AgC3O2N4H3 (P-1): calculated and measured properties

Volume. Experiment gives 10.69 Å³/atom (293 K, diffraction). Calculations give 10.18 Å³/atom with r2SCAN+rVV10.